Computed values

According to the study of a defect (r2SCAN+rVV10, against HSE06's band edges), interstitial H in CdZnSn2As4 (I-4) has a defect's formation energy in mid-gap, under the growth that favours it of 1.32 eV. Experiment gives SrMnO3 (P63/mmc) a volume of 11.64 Å³/atom (diffraction). At the HSE06 level, SrMnO3 (Pm-3m) shows a volume of 11 Å³/atom. At the HSE06 level, ScIn₇Ge₇O₂₈C (P1, No. 1) shows a computed band gap of 3.8 eV. At the r2SCAN+rVV10 level, SnIn₂CdAs₄ (I-42m, No. 121) shows a shear modulus of 27 GPa and a Young's modulus of 70 GPa. According to r2SCAN+rVV10, Hf4In2C3Bi2 (P-3m1) has a formation energy of -0.7 eV/atom. According to r2SCAN, InLiRb₂F₆ (Fm-3m, No. 225) has an electronic permittivity by r2SCAN of 2.20. According to r2SCAN, rock-salt MnN (Fm-3m) has an energy above competing phases of -98 meV/atom and a states at Fermi level of 0.31 per eV per atom. According to r2SCAN, BePt₅Ta (P4/mmm, No. 123) has a formation energy of -0.7 eV/atom. At the r2SCAN+rVV10 level, Be4AsPI2 (I-42m) shows a formation energy of -0.3 eV/atom. According to r2SCAN+U, a W₂Ti₉O₂₄(131) slab (C222, No. 21) (on: anion) has an adsorption energy of H on an anion of -1.09 eV. As measured, FeO (cubic, Fm-3m) has a density of 5700 kg/m³ (298 K). According to r2SCAN+U, FeO (I-4m2) has a density of 4.98 g/cm³ and an energy above competing phases of 69 meV/atom. According to r2SCAN, NiAu2O2 (R-3m) has a density of 12.62 g/cm³, a cohesive energy of 4.01 eV/atom and a states at Fermi level of 0.35 per eV per atom. At the r2SCAN level, CdBa₂O₃ (Cmc2₁, No. 36) shows a volume of 20 Å³/atom. At the an optimally tuned hybrid with spin-orbit coupling level, ZnTiN2 (P21) shows a computed band gap of 2.6 eV. At the r2SCAN+rVV10 level, InNbMoO7 (P21/m) shows a volume of 13 Å³/atom. At the r2SCAN level, AlTlRbCsO₄ (I-4, No. 82) shows a net magnetic moment of 0.0 μB/atom. At the HSE06 level, DyRbO₂ (P6₃/mmc, No. 194) shows a density of 6.82 g/cm³ and an energy above competing phases of -92 meV/atom. According to r2SCAN, Mg16Ti15OsO48 (R3) has a volume of 10 Å³/atom. At the r2SCAN+rVV10 level, Be₆LiI₁₃ (R-3, No. 148) shows a volume of 31 Å³/atom. According to r2SCAN, Co₂CaBaSi₂ (Pmma, No. 51) has a bulk modulus of 31 GPa. As measured, SiC (P63mc) has a band gap of 3.3 eV (2H). At the DD-r2SCANH level, 2H-carborundum shows a computed band gap of 3.5 eV. At the r2SCAN level, Co₂YP₂ (I4/mmm, No. 139) shows a formation energy of -1.0 eV/atom. According to r2SCAN, Rh₆Pb₄O₁₉ (I23, No. 197) (remark: the magnetic order is undecided) has a net magnetic moment of 0.0 μB/atom. At the r2SCAN+rVV10 level, KTeO3F (P21/c) shows a net magnetic moment of 0.0 μB/atom.